Calculated properties

MgGeO3 in R32 by SevenNet-0 (machine-learned potential) -> bulk modulus 167 GPa; vs experiment: MgGeO3 (ilmenite, R-3): bulk modulus 195 GPa
rock-salt AlAs in Fm-3m by DFT-PBE -> bulk modulus 81 GPa; vs experiment: AlAs (F-43m): bulk modulus 77.2 GPa
HfTi2N3 in P-3m1 by SevenNet-l3i5 (machine-learned potential) -> bulk modulus 267 GPa
Zn3CdSSeTe2 in Pmm2 by MACE-MPA-0 (machine-learned potential) -> bulk modulus 48 GPa